Relaxed structures from a DFT study of interstitial Ru in Si2CN4 (Aea2)

They can include metastable forms and reference structures, such as a clean host or a free molecule. Learned potentials proposed many of the starting structures, and made any amorphous part.

A periodic cell (C12N48RuSi24, charge +1, net moment 1 μB), relaxed in HSE06 with forces of up to 0.17 eV/Å left:
85
Lattice="10.9346 0 0 5.4673 -6.963 -7.2743 5.4673 6.963 -7.2743" pbc="T T T"
C 16.375 0.028 -14.354
C 10.96 -0.004 -14.269
N 13.715 -1.087 -11.86
C 19.078 -0.07 -11.863
C 13.655 0.112 -11.901
N 18.83 1.107 -11.87
N 13.588 1.305 -11.89
N 19.324 -1.248 -11.807
N 15.713 -2.988 -11.368
Si 7.622 -4.208 -9.71
Si 13.165 -4.092 -9.687
Si 10.395 -2.895 -9.73
Si 15.873 -2.747 -9.667
Si 11.462 2.777 -9.707
Si 16.899 2.848 -9.702
Si 8.714 4.089 -9.703
Si 14.178 4.165 -9.664
N 10.769 -1.252 -9.565
C 10.944 -0.063 -9.563
N 11.118 1.126 -9.525
N 16.47 1.231 -9.478
C 16.362 0.041 -9.415
N 16.253 -1.149 -9.289
N 11.634 -3.83 -8.952
N 17.062 -3.783 -8.952
N 8.884 -3.259 -8.98
N 10.226 3.724 -8.954
N 14.353 -3.137 -8.923
N 7.502 3.117 -8.94
N 12.969 3.164 -8.944
N 15.705 3.832 -8.934
Si 5.989 -4.138 -7.271
Si 11.432 -4.133 -7.26
Si 8.727 -2.812 -7.331
N 8.367 -1.127 -7.266
Si 7.698 2.842 -7.258
Si 13.102 2.806 -7.261
Si 10.397 4.174 -7.303
Si 15.863 4.152 -7.25
Si 14.17 -2.811 -7.241
C 8.298 0.04 -7.064
N 10.815 5.798 -7.123
N 5.676 -5.78 -6.996
N 11.001 -5.742 -6.996
C 13.604 -0.014 -6.99
N 13.428 1.172 -6.982
N 13.781 -1.199 -6.943
N 5.313 5.771 -6.943
N 8.242 1.246 -6.801
N 12.961 -3.821 -6.525
N 7.49 -3.69 -6.524
N 15.693 -3.187 -6.517
N 10.229 -3.114 -6.535
N 6.152 3.136 -6.535
N 11.589 3.205 -6.52
N 14.342 3.759 -6.524
N 8.868 3.892 -6.533
Si 7.682 -4.046 -4.85
Si 10.397 -2.702 -4.853
Si 6.033 2.776 -4.867
Si 8.727 4.29 -4.858
Si 13.088 -4.195 -4.847
Si 4.897 -2.851 -4.845
Si 11.351 2.872 -4.848
Si 14.157 4.074 -4.845
N 10.775 -1.057 -4.682
C 10.403 0.118 -4.671
N 5.204 -1.16 -4.593
C 5.652 -0.064 -4.627
N 6.186 1.051 -4.619
Ru 8.409 1.077 -4.637
N 10.544 1.359 -4.609
N 6.159 -3.741 -4.094
N 11.6 -3.709 -4.096
N 3.407 -3.259 -4.098
N 8.869 -3.048 -4.087
N 12.911 3.093 -4.121
N 7.535 3.251 -4.104
N 4.735 3.601 -4.108
N 8.228 1.219 -2.465
C 8.27 0.009 -2.27
N 2.875 -1.245 -2.193
C 2.677 -0.063 -2.212
N 2.481 1.12 -2.182
N 8.319 -1.161 -2.03

A periodic cell (C12N48RuSi24), relaxed in HSE06 with forces of up to 0.13 eV/Å left:
85
Lattice="10.9346 0 0 5.4673 -6.963 -7.2743 5.4673 6.963 -7.2743" pbc="T T T"
C 16.422 0.02 -14.361
C 10.948 0.009 -14.288
C 19.097 -0.057 -11.871
C 13.661 0.104 -11.889
N 18.875 1.125 -11.877
N 13.532 1.292 -11.872
N 19.321 -1.241 -11.822
N 13.784 -1.089 -11.849
N 15.726 -3.028 -11.381
Si 7.65 -4.171 -9.699
Si 13.167 -4.108 -9.715
Si 10.395 -2.878 -9.721
Si 15.878 -2.762 -9.688
Si 11.464 2.792 -9.718
Si 16.915 2.85 -9.71
Si 8.72 4.113 -9.708
Si 14.192 4.162 -9.68
N 10.818 -1.243 -9.581
C 10.963 -0.05 -9.57
N 11.124 1.141 -9.537
N 16.502 1.227 -9.465
C 16.377 0.037 -9.426
N 16.238 -1.153 -9.334
N 11.641 -3.836 -8.966
N 17.074 -3.775 -8.958
N 8.882 -3.191 -8.959
N 12.971 3.174 -8.952
N 10.235 3.742 -8.963
N 14.36 -3.168 -8.937
N 7.508 3.15 -8.948
N 15.712 3.823 -8.939
Si 6.008 -4.126 -7.276
Si 11.44 -4.13 -7.266
Si 14.18 -2.818 -7.258
Si 8.731 -2.711 -7.281
Si 7.722 2.833 -7.265
Si 13.112 2.811 -7.271
Si 10.411 4.175 -7.306
Si 15.868 4.157 -7.26
N 8.404 -1.089 -7.076
N 10.866 5.79 -7.132
N 5.653 -5.766 -7.013
N 11.052 -5.751 -7.002
N 13.792 -1.199 -6.99
C 13.619 -0.013 -7.019
N 13.455 1.175 -7.003
N 5.308 5.783 -6.963
N 8.308 1.3 -6.835
C 8.385 0.048 -6.58
N 8.874 3.934 -6.555
N 12.975 -3.818 -6.532
N 7.505 -3.703 -6.536
N 15.703 -3.177 -6.527
N 10.248 -3.133 -6.539
N 6.164 3.164 -6.542
N 11.604 3.201 -6.53
N 14.352 3.758 -6.522
Si 7.687 -4.046 -4.865
Si 4.906 -2.834 -4.856
Si 10.408 -2.682 -4.864
Si 6.038 2.79 -4.882
Si 11.356 2.812 -4.861
Si 8.751 4.278 -4.872
Si 13.098 -4.178 -4.849
Ru 8.477 1.11 -4.777
Si 14.159 4.074 -4.843
N 10.821 -1.064 -4.671
C 5.672 -0.053 -4.672
C 10.278 0.068 -4.72
N 6.187 1.064 -4.678
N 10.546 1.322 -4.679
N 5.212 -1.146 -4.62
N 6.165 -3.725 -4.103
N 11.605 -3.724 -4.105
N 3.415 -3.234 -4.105
N 8.882 -3.079 -4.091
N 12.921 3.09 -4.121
N 7.537 3.258 -4.123
N 4.741 3.606 -4.104
N 8.244 1.206 -2.537
C 8.289 0 -2.325
N 2.9 -1.214 -2.196
C 2.715 -0.029 -2.205
N 2.543 1.159 -2.159
N 8.341 -1.162 -2.042

A periodic cell (C12N48RuSi24, charge -1, net moment 1 μB), relaxed in HSE06 with forces of up to 0.20 eV/Å left:
85
Lattice="10.9346 0 0 5.4673 -6.963 -7.2743 5.4673 6.963 -7.2743" pbc="T T T"
C 16.424 -0.023 -14.279
C 11.138 0.116 -14.155
C 13.333 0.008 -12.197
N 13.823 -1.194 -11.953
C 19.172 0.003 -11.851
N 19.311 -1.189 -11.841
N 13.633 1.171 -11.781
N 19.02 1.191 -11.799
Si 13.161 -4.169 -9.668
Si 7.69 -4.104 -9.652
Si 10.44 -2.815 -9.651
Si 15.881 -2.796 -9.673
Si 11.484 2.812 -9.691
Si 16.96 2.832 -9.671
Si 14.204 4.123 -9.703
Si 8.77 4.184 -9.679
N 16.129 -1.137 -9.451
C 16.386 0.032 -9.45
N 10.848 -1.194 -9.41
C 10.964 -0.001 -9.447
N 11.068 1.194 -9.417
N 16.654 1.199 -9.387
N 11.649 -3.801 -8.91
N 17.136 -3.68 -8.914
N 14.381 -3.209 -8.917
N 8.921 -3.148 -8.909
N 7.54 3.23 -8.928
N 12.997 3.16 -8.927
N 10.277 3.791 -8.928
N 15.717 3.775 -8.936
Si 13.176 2.8 -7.254
Si 7.691 2.851 -7.26
Si 15.836 4.256 -7.29
Si 11.49 -4.166 -7.234
Si 5.991 -4.118 -7.245
Si 8.75 -2.804 -7.228
Si 14.213 -2.826 -7.247
Si 10.453 4.117 -7.247
N 5.387 -5.655 -7.149
N 16.044 5.909 -7.113
N 11.121 -5.798 -6.99
N 13.731 -1.213 -7.031
N 8.444 -1.147 -6.977
C 8.159 0.018 -7.023
C 13.656 -0.018 -7.043
N 7.86 1.182 -7.025
N 13.572 1.178 -6.999
N 10.802 5.751 -6.979
N 7.525 -3.761 -6.501
N 13.011 -3.81 -6.488
N 10.273 -3.187 -6.494
N 15.742 -3.071 -6.498
N 11.672 3.157 -6.494
N 6.222 3.396 -6.477
N 8.978 3.676 -6.483
N 14.384 3.769 -6.494
Ru 6.771 5.726 -5.982
Si 7.699 -4.224 -4.836
Si 13.175 -4.146 -4.81
Si 4.978 -2.775 -4.818
Si 10.418 -2.83 -4.817
N 5.616 1.233 -4.762
Si 11.497 2.811 -4.814
Si 6.025 2.875 -4.83
Si 14.223 4.144 -4.82
Si 8.772 4.156 -4.82
C 5.48 0.045 -4.653
N 10.796 -1.196 -4.563
C 10.965 -0.01 -4.589
N 11.136 1.178 -4.568
N 5.337 -1.139 -4.511
N 6.18 -3.769 -4.081
N 11.655 -3.78 -4.071
N 3.454 -3.155 -4.078
N 8.899 -3.179 -4.096
N 7.548 3.155 -4.068
N 13.009 3.181 -4.066
N 10.28 3.776 -4.066
N 4.784 3.765 -4.039
N 8.347 -1.218 -2.151
N 2.967 -1.141 -2.177
C 2.763 0.041 -2.157
C 8.193 -0.03 -2.176
N 8.015 1.154 -2.165
N 2.571 1.223 -2.108

A periodic cell (C12N48RuSi24, charge -2), relaxed in HSE06:
85
Lattice="10.9346 0 0 5.4673 -6.963 -7.2743 5.4673 6.963 -7.2743" pbc="T T T"
C 10.975 -0.017 -14.349
C 16.383 -0.033 -14.307
N 13.782 -1.179 -11.988
C 13.656 0.016 -11.969
N 19.277 -1.184 -11.907
C 19.163 0.013 -11.927
N 13.508 1.207 -11.927
N 19.067 1.208 -11.921
N 16.554 1.064 -9.771
Si 13.148 -4.166 -9.694
Si 7.698 -4.142 -9.683
Si 10.426 -2.829 -9.701
Si 16.937 2.686 -9.71
Si 11.462 2.825 -9.712
Si 8.718 4.122 -9.684
Si 14.221 4.11 -9.683
Si 15.904 -2.73 -9.631
N 10.877 -1.202 -9.499
C 10.965 -0.007 -9.505
N 11.069 1.19 -9.483
N 16.272 -1.204 -9.056
N 17.101 -3.827 -8.959
C 16.542 0.073 -8.958
N 11.633 -3.806 -8.933
N 8.912 -3.16 -8.94
N 14.361 -3.195 -8.949
N 7.523 3.121 -8.941
N 12.976 3.155 -8.938
N 15.723 3.716 -8.942
N 10.246 3.776 -8.938
Si 6.05 -4.164 -7.277
Si 11.477 -4.17 -7.259
Si 14.228 -2.862 -7.278
Si 8.784 -2.708 -7.261
Si 7.611 2.705 -7.253
Si 13.117 2.792 -7.258
Si 10.37 4.104 -7.257
Si 15.863 4.127 -7.279
N 8.791 -1.038 -7.051
Ru 5.915 -0.356 -7.068
N 16.078 5.804 -7.09
N 5.873 -5.838 -7.019
N 11.18 -5.826 -7.02
N 13.958 -1.196 -6.99
C 7.812 -0.221 -7.049
C 13.665 -0.031 -7.028
N 7.591 1.057 -6.953
N 13.358 1.13 -7.015
N 10.65 5.76 -7.002
N 12.982 -3.771 -6.518
N 7.532 -3.689 -6.523
N 15.687 -3.343 -6.512
N 10.265 -3.233 -6.498
N 11.625 3.201 -6.493
N 6.163 3.271 -6.485
N 8.895 3.647 -6.497
N 14.354 3.732 -6.513
C 5.6 0.112 -5.173
Si 7.698 -4.104 -4.863
Si 4.986 -2.749 -4.891
N 5.408 -1.154 -4.945
Si 13.183 -4.117 -4.841
Si 10.451 -2.818 -4.84
Si 5.987 2.761 -4.836
Si 11.444 2.855 -4.808
Si 8.72 4.136 -4.843
Si 14.205 4.139 -4.842
N 10.822 -1.17 -4.596
C 10.918 0.026 -4.615
N 11.024 1.224 -4.569
N 5.611 1.173 -4.458
N 11.68 -3.753 -4.085
N 6.19 -3.74 -4.094
N 8.932 -3.18 -4.086
N 3.466 -3.142 -4.094
N 7.509 3.191 -4.074
N 12.98 3.183 -4.085
N 4.779 3.793 -4.096
N 10.257 3.875 -4.067
N 8.371 -1.218 -2.154
C 2.757 -0.009 -2.188
C 8.217 -0.027 -2.185
N 2.628 1.184 -2.186
N 8.077 1.164 -2.153
N 2.873 -1.203 -2.131

A periodic cell (C12N48RuSi24, charge -3, net moment 1 μB), relaxed in HSE06:
85
Lattice="10.9346 0 0 5.4673 -6.963 -7.2743 5.4673 6.963 -7.2743" pbc="T T T"
C 11.687 -0.01 -14.363
C 15.694 0.098 -14.333
C 13.641 0.037 -12.412
N 13.764 -1.192 -11.996
C 19.159 0.041 -11.865
N 19.408 -1.131 -11.835
N 13.516 1.136 -11.752
N 18.91 1.213 -11.816
Si 7.665 -4.216 -9.705
Si 13.132 -4.136 -9.685
Si 10.399 -2.851 -9.677
Si 15.87 -2.813 -9.69
Si 11.47 2.801 -9.679
Si 16.918 2.847 -9.697
Si 8.712 4.213 -9.661
Si 14.206 4.151 -9.69
C 16.36 0.022 -9.495
N 16.5 1.213 -9.5
N 10.771 -1.209 -9.445
N 16.233 -1.17 -9.431
C 10.95 -0.023 -9.441
N 11.111 1.165 -9.37
N 7.505 3.153 -8.952
N 11.621 -3.802 -8.928
N 17.087 -3.77 -8.944
N 8.886 -3.214 -8.937
N 14.345 -3.161 -8.933
N 12.987 3.192 -8.932
N 10.24 3.755 -8.947
N 15.718 3.813 -8.934
Si 5.983 -4.258 -7.273
Si 11.399 -4.255 -7.257
Si 8.721 -2.881 -7.258
Si 14.182 -2.831 -7.25
Si 7.637 2.749 -7.28
Si 13.182 2.884 -7.251
Si 10.356 4.168 -7.269
Si 15.992 4.267 -7.263
N 5.566 -5.856 -7.069
N 10.972 -5.833 -7.08
C 8.136 -0.081 -7.085
N 7.862 1.08 -7.143
N 5.8 5.724 -7.075
Ru 8.227 6.537 -7.085
N 8.399 -1.243 -6.984
N 13.834 -1.166 -6.998
C 13.696 0.031 -7.017
N 13.559 1.228 -6.992
N 10.472 5.795 -6.984
N 7.493 -3.802 -6.512
N 12.939 -3.792 -6.518
N 10.244 -3.178 -6.511
N 15.696 -3.226 -6.515
N 6.128 3.092 -6.515
N 11.66 3.262 -6.525
N 8.917 3.558 -6.492
N 14.411 3.877 -6.53
Si 11.466 2.88 -4.857
Si 8.697 4.181 -4.874
Si 7.682 -4.249 -4.84
Si 13.118 -4.113 -4.836
Si 4.939 -2.858 -4.842
Si 10.369 -2.791 -4.847
Si 6 2.792 -4.834
Si 14.221 4.183 -4.844
C 10.918 0.041 -4.656
N 11.104 1.224 -4.685
N 5.341 -1.219 -4.628
N 10.716 -1.143 -4.605
C 5.482 -0.029 -4.598
N 5.643 1.158 -4.532
N 6.154 -3.814 -4.081
N 11.613 -3.722 -4.09
N 3.411 -3.157 -4.085
N 8.868 -3.178 -4.09
N 7.505 3.172 -4.082
N 12.968 3.259 -4.1
N 4.778 3.758 -4.083
N 10.221 3.79 -4.087
N 2.543 1.132 -2.409
N 8.344 -1.182 -2.157
C 8.214 0.011 -2.178
N 8.081 1.201 -2.176
N 2.872 -1.185 -2.032
C 2.707 0.063 -1.738

A periodic cell (C12N48RuSi24, charge -4), relaxed in HSE06 with forces of up to 0.10 eV/Å left:
85
Lattice="10.9346 0 0 5.4673 -6.963 -7.2743 5.4673 6.963 -7.2743" pbc="T T T"
C 11.732 0.028 -14.372
C 15.613 0.089 -14.339
C 13.636 0.038 -12.48
N 13.769 -1.19 -11.997
C 19.16 0.04 -11.857
N 19.422 -1.129 -11.827
N 13.507 1.116 -11.763
N 18.901 1.208 -11.802
Si 7.666 -4.22 -9.699
Si 13.13 -4.136 -9.683
Si 10.404 -2.857 -9.67
Si 15.867 -2.81 -9.685
Si 11.467 2.803 -9.676
Si 16.922 2.858 -9.689
Si 14.208 4.144 -9.69
Si 8.714 4.244 -9.654
C 16.351 0.032 -9.495
N 16.498 1.221 -9.502
N 10.79 -1.213 -9.448
N 16.218 -1.16 -9.424
C 10.962 -0.026 -9.441
N 11.116 1.162 -9.363
N 11.621 -3.811 -8.921
N 17.089 -3.753 -8.939
N 8.887 -3.201 -8.935
N 14.343 -3.164 -8.926
N 7.51 3.16 -8.949
N 12.989 3.19 -8.928
N 10.238 3.748 -8.943
N 15.718 3.819 -8.929
Si 5.985 -4.257 -7.27
Si 11.383 -4.292 -7.251
Si 8.725 -2.879 -7.253
Si 7.64 2.755 -7.276
Si 10.353 4.178 -7.262
Si 16.006 4.302 -7.26
Si 14.175 -2.84 -7.242
N 7.797 1.066 -7.167
Si 13.188 2.889 -7.246
N 10.936 -5.851 -7.087
N 5.549 -5.847 -7.065
C 8.125 -0.079 -7.095
N 5.809 5.75 -7.089
Ru 8.213 6.437 -7.114
N 8.438 -1.228 -6.983
N 13.817 -1.171 -6.995
C 13.694 0.028 -7.016
N 13.573 1.227 -6.994
N 10.513 5.79 -6.981
N 7.486 -3.776 -6.505
N 12.935 -3.807 -6.514
N 10.248 -3.177 -6.506
N 15.694 -3.219 -6.512
N 6.131 3.109 -6.512
N 11.666 3.253 -6.524
N 8.946 3.49 -6.47
N 14.417 3.883 -6.527
Si 11.465 2.884 -4.856
Si 8.699 4.191 -4.881
Si 7.683 -4.273 -4.844
Si 13.12 -4.114 -4.831
Si 4.94 -2.861 -4.838
Si 10.368 -2.795 -4.845
Si 6.006 2.801 -4.835
Si 14.223 4.182 -4.842
C 10.917 0.041 -4.651
N 11.106 1.223 -4.684
N 5.348 -1.218 -4.635
N 10.706 -1.142 -4.6
C 5.485 -0.027 -4.604
N 5.647 1.161 -4.545
N 6.157 -3.813 -4.077
N 11.617 -3.716 -4.084
N 3.415 -3.165 -4.082
N 8.87 -3.189 -4.087
N 7.506 3.172 -4.077
N 12.965 3.27 -4.096
N 4.778 3.754 -4.076
N 10.221 3.788 -4.078
N 2.542 1.137 -2.426
N 8.342 -1.185 -2.167
C 8.213 0.007 -2.183
N 8.084 1.198 -2.183
N 2.88 -1.156 -2.096
C 2.709 0.089 -1.698

A periodic cell (C12N48RuSi24, charge +4), relaxed in HSE06:
85
Lattice="10.9346 0 0 5.4673 -6.963 -7.2743 5.4673 6.963 -7.2743" pbc="T T T"
C 11.168 -0.096 -14.378
C 16.134 0.074 -14.372
N 13.68 -1.175 -12.356
C 13.586 0.027 -11.969
N 19.375 -1.12 -11.866
C 19.151 0.058 -11.908
N 18.935 1.236 -11.915
N 13.475 1.173 -11.774
Si 7.637 -4.111 -9.758
Si 13.132 -4.133 -9.661
Si 10.38 -2.811 -9.707
Si 15.864 -2.811 -9.692
Si 11.472 2.798 -9.68
Si 16.888 2.773 -9.745
Si 8.69 4.043 -9.694
Si 14.207 4.199 -9.677
C 16.404 -0.029 -9.49
N 16.455 1.168 -9.507
N 10.656 -1.172 -9.428
N 16.345 -1.227 -9.44
C 10.883 0.006 -9.425
N 11.119 1.184 -9.384
N 17.061 -3.862 -8.963
N 14.34 -3.116 -8.959
N 7.487 3.061 -8.964
N 12.975 3.229 -8.953
N 10.229 3.801 -8.963
N 15.73 3.784 -8.952
N 11.607 -3.758 -8.949
N 8.879 -3.28 -8.947
Si 5.96 -4.13 -7.276
Si 11.469 -4.06 -7.284
Si 8.698 -2.879 -7.283
Si 14.186 -2.735 -7.282
Si 7.612 2.633 -7.308
Si 13.163 2.889 -7.281
Si 15.943 4.045 -7.285
Si 10.393 4.167 -7.319
N 5.637 -5.887 -7.078
N 11.104 -5.805 -7.071
N 5.976 5.625 -7.089
Ru 8.046 5.763 -7.062
N 10.107 5.902 -7.083
N 8.266 -1.263 -7.033
N 13.916 -1.094 -7.006
C 8.248 -0.07 -7.01
C 13.689 0.086 -7.002
N 8.239 1.139 -6.936
N 13.466 1.268 -6.945
N 8.763 3.857 -6.598
N 14.397 3.898 -6.553
N 7.491 -3.889 -6.52
N 12.958 -3.711 -6.536
N 10.199 -3.216 -6.516
N 15.678 -3.221 -6.512
N 6.134 3.001 -6.516
N 11.637 3.354 -6.527
Si 13.101 -4.104 -4.866
Si 10.388 -2.764 -4.857
Si 11.46 2.874 -4.876
Si 14.222 4.217 -4.86
Si 7.639 -4.057 -4.814
Si 4.912 -2.818 -4.837
Si 5.962 2.753 -4.81
Si 8.691 4.077 -4.815
N 10.751 -1.126 -4.671
C 10.907 0.063 -4.699
N 11.069 1.255 -4.677
N 5.299 -1.21 -4.575
C 5.478 -0.027 -4.538
N 5.649 1.155 -4.425
N 6.121 -3.814 -4.091
N 11.595 -3.743 -4.114
N 3.376 -3.125 -4.093
N 8.872 -3.137 -4.089
N 7.482 3.189 -4.074
N 12.969 3.242 -4.131
N 4.778 3.789 -4.11
N 10.214 3.839 -4.123
N 2.501 1.089 -2.379
C 2.639 -0.06 -2.198
N 8.465 -1.136 -2.086
C 8.248 0.043 -2.133
N 8.044 1.223 -2.103
N 2.753 -1.263 -1.809

A periodic cell (C12N48RuSi24, charge +2, net moment 2 μB), relaxed in HSE06:
85
Lattice="10.9346 0 0 5.4673 -6.963 -7.2743 5.4673 6.963 -7.2743" pbc="T T T"
C 10.947 0.009 -14.252
C 16.384 0.013 -14.348
N 13.789 -1.053 -11.861
C 19.077 -0.092 -11.851
C 13.7 0.144 -11.892
N 18.878 1.093 -11.862
N 13.614 1.338 -11.87
N 19.274 -1.278 -11.788
Si 7.622 -4.221 -9.703
Si 13.143 -4.063 -9.693
Si 10.382 -2.879 -9.729
Si 15.873 -2.775 -9.665
Si 11.461 2.785 -9.71
Si 16.903 2.817 -9.679
Si 8.717 4.087 -9.701
Si 14.192 4.158 -9.657
N 10.767 -1.242 -9.569
C 10.945 -0.053 -9.572
N 11.122 1.135 -9.534
C 16.358 0.02 -9.4
N 16.47 1.212 -9.416
N 16.247 -1.172 -9.316
N 11.622 -3.821 -8.951
N 8.874 -3.253 -8.977
N 10.228 3.728 -8.953
N 17.062 -3.804 -8.947
N 14.355 -3.165 -8.917
N 7.51 3.107 -8.939
N 12.969 3.178 -8.945
N 15.714 3.835 -8.935
Si 11.442 -4.152 -7.263
Si 5.986 -4.135 -7.261
Si 8.734 -2.827 -7.329
N 8.413 -1.117 -7.266
Si 13.103 2.795 -7.265
Si 7.681 2.868 -7.257
Si 10.4 4.169 -7.302
Si 14.166 -2.821 -7.239
Si 15.847 4.168 -7.248
C 8.286 0.039 -7.071
N 10.839 5.781 -7.099
N 5.681 -5.771 -6.966
N 11 -5.754 -7.01
N 13.757 -1.213 -6.954
C 13.598 -0.025 -7.003
N 13.427 1.162 -6.987
N 5.277 5.788 -6.941
N 8.182 1.243 -6.766
N 12.965 -3.838 -6.518
N 7.488 -3.669 -6.518
N 15.692 -3.173 -6.514
N 10.236 -3.13 -6.529
N 6.142 3.165 -6.534
N 11.579 3.174 -6.526
N 14.33 3.755 -6.524
N 8.869 3.887 -6.529
Si 6.013 2.82 -4.869
Si 11.35 2.853 -4.857
Si 8.731 4.312 -4.861
Si 13.11 -4.224 -4.843
Si 7.684 -4.027 -4.847
Si 4.894 -2.845 -4.845
Si 10.423 -2.795 -4.847
Si 14.133 4.059 -4.845
N 10.868 -1.123 -4.653
C 10.732 0.054 -4.68
Ru 8.34 1.145 -4.678
N 10.512 1.281 -4.664
N 5.21 -1.131 -4.612
C 5.66 -0.042 -4.649
N 6.202 1.081 -4.647
N 11.609 -3.773 -4.084
N 6.167 -3.71 -4.09
N 3.406 -3.249 -4.1
N 8.882 -3.015 -4.089
N 12.902 3.051 -4.121
N 7.508 3.309 -4.103
N 4.712 3.607 -4.102
N 10.228 3.912 -4.088
N 8.177 1.218 -2.583
C 8.258 0.019 -2.278
N 2.865 -1.254 -2.184
C 2.682 -0.07 -2.193
N 2.494 1.115 -2.161
N 8.354 -1.136 -2.037

A periodic cell (C12N48RuSi24, charge +4), relaxed in DD-RSH-CAM with forces of up to 0.16 eV/Å left:
85
Lattice="10.9346 0 0 5.4673 -6.963 -7.2743 5.4673 6.963 -7.2743" pbc="T T T"
C 11.198 -0.079 -14.39
C 16.133 0.063 -14.378
N 13.706 -1.164 -12.387
C 13.591 0.04 -12.002
N 19.382 -1.119 -11.899
C 19.143 0.049 -11.922
N 18.91 1.217 -11.921
N 13.458 1.174 -11.833
Si 7.643 -4.097 -9.741
Si 13.126 -4.141 -9.654
Si 10.385 -2.808 -9.699
Si 15.85 -2.812 -9.69
Si 11.471 2.797 -9.678
Si 16.891 2.78 -9.732
Si 8.697 4.047 -9.681
Si 14.205 4.193 -9.663
N 10.669 -1.167 -9.457
N 16.266 -1.206 -9.482
C 10.902 0.002 -9.461
C 16.385 -0.02 -9.513
N 16.494 1.165 -9.516
N 11.146 1.171 -9.438
N 17.076 -3.815 -8.948
N 11.611 -3.749 -8.932
N 8.889 -3.278 -8.929
N 14.348 -3.158 -8.936
N 7.477 3.099 -8.943
N 12.963 3.24 -8.937
N 10.219 3.767 -8.941
N 15.722 3.77 -8.935
Si 5.966 -4.101 -7.27
Si 11.464 -4.071 -7.274
Si 8.711 -2.861 -7.272
Si 14.176 -2.752 -7.27
Si 7.61 2.648 -7.298
Si 13.16 2.872 -7.274
Si 15.936 4.044 -7.276
Si 10.397 4.159 -7.306
N 5.693 -5.879 -7.095
N 11.083 -5.817 -7.088
N 5.994 5.64 -7.095
Ru 8.047 5.745 -7.053
N 10.118 5.89 -7.082
N 8.321 -1.237 -7.048
N 13.901 -1.105 -7.034
C 8.256 -0.056 -7.027
C 13.676 0.068 -7.03
N 8.203 1.144 -6.958
N 13.453 1.243 -6.982
N 8.762 3.863 -6.586
N 7.484 -3.839 -6.504
N 12.945 -3.716 -6.516
N 10.198 -3.232 -6.498
N 15.668 -3.231 -6.496
N 6.145 3.04 -6.5
N 11.637 3.339 -6.512
N 14.402 3.863 -6.533
Si 13.102 -4.116 -4.851
Si 11.463 2.857 -4.862
Si 7.638 -4.032 -4.808
Si 4.902 -2.811 -4.826
Si 10.39 -2.767 -4.844
Si 5.963 2.756 -4.802
Si 8.693 4.074 -4.808
Si 14.218 4.211 -4.85
N 10.732 -1.125 -4.68
C 10.914 0.052 -4.7
N 11.102 1.233 -4.674
N 5.257 -1.195 -4.588
C 5.464 -0.024 -4.566
N 5.664 1.147 -4.477
N 6.131 -3.777 -4.077
N 11.604 -3.731 -4.096
N 3.383 -3.151 -4.071
N 8.883 -3.152 -4.07
N 7.472 3.21 -4.06
N 12.962 3.252 -4.109
N 4.767 3.771 -4.093
N 10.204 3.801 -4.111
N 2.495 1.093 -2.34
C 2.65 -0.045 -2.168
C 8.233 0.033 -2.16
N 8.469 -1.135 -2.112
N 8.008 1.202 -2.142
N 2.778 -1.247 -1.783

A periodic cell (C12N48RuSi24, charge +3, net moment 1 μB), relaxed in DD-RSH-CAM:
85
Lattice="10.9346 0 0 5.4673 -6.963 -7.2743 5.4673 6.963 -7.2743" pbc="T T T"
C 11.175 -0.073 -14.366
C 16.175 0.067 -14.357
N 13.689 -1.177 -12.288
C 13.592 0.024 -11.969
N 19.365 -1.123 -11.891
C 19.157 0.052 -11.918
N 18.953 1.225 -11.918
N 13.479 1.174 -11.827
Si 7.658 -4.113 -9.727
Si 13.143 -4.146 -9.655
Si 10.399 -2.812 -9.688
Si 15.865 -2.814 -9.68
Si 11.474 2.799 -9.671
Si 16.905 2.792 -9.717
Si 8.703 4.087 -9.674
Si 14.211 4.178 -9.661
N 16.265 -1.2 -9.475
C 16.399 -0.015 -9.507
N 16.525 1.169 -9.51
N 10.704 -1.173 -9.444
C 10.912 0 -9.449
N 11.125 1.175 -9.419
N 11.628 -3.757 -8.925
N 17.088 -3.811 -8.94
N 8.901 -3.264 -8.925
N 14.359 -3.16 -8.928
N 7.491 3.111 -8.938
N 12.971 3.227 -8.927
N 10.233 3.779 -8.935
N 15.723 3.768 -8.926
Si 5.983 -4.129 -7.262
Si 11.479 -4.073 -7.262
Si 8.719 -2.859 -7.266
Si 14.2 -2.758 -7.261
Si 7.629 2.678 -7.289
Si 13.173 2.873 -7.262
Si 15.952 4.093 -7.267
Si 10.406 4.162 -7.296
N 5.703 -5.863 -7.067
N 11.119 -5.809 -7.059
N 5.914 5.66 -7.073
Ru 8.111 5.772 -7.054
N 10.172 5.896 -7.067
N 8.336 -1.229 -7.049
N 13.924 -1.107 -7.033
C 8.258 -0.047 -7.027
C 13.694 0.065 -7.024
N 8.192 1.151 -6.958
N 13.465 1.239 -6.972
N 8.793 3.86 -6.567
N 7.498 -3.829 -6.496
N 12.963 -3.712 -6.505
N 10.214 -3.223 -6.494
N 15.689 -3.232 -6.492
N 6.157 3.059 -6.499
N 11.648 3.333 -6.507
N 14.409 3.866 -6.525
Si 11.468 2.862 -4.855
Si 7.656 -4.073 -4.804
Si 13.127 -4.106 -4.838
Si 4.931 -2.815 -4.825
Si 10.399 -2.771 -4.836
Si 5.973 2.769 -4.807
Si 8.694 4.1 -4.795
Si 14.223 4.207 -4.841
N 10.738 -1.126 -4.666
C 10.922 0.052 -4.695
N 11.108 1.232 -4.683
N 5.316 -1.197 -4.613
C 5.477 -0.018 -4.58
N 5.635 1.16 -4.486
N 6.147 -3.783 -4.068
N 11.623 -3.727 -4.087
N 8.894 -3.164 -4.066
N 3.408 -3.14 -4.067
N 7.487 3.19 -4.058
N 12.968 3.248 -4.101
N 4.776 3.777 -4.084
N 10.213 3.799 -4.097
N 2.508 1.11 -2.339
C 2.655 -0.04 -2.198
C 8.235 0.022 -2.155
N 8.442 -1.151 -2.115
N 8.035 1.197 -2.131
N 2.778 -1.237 -1.864
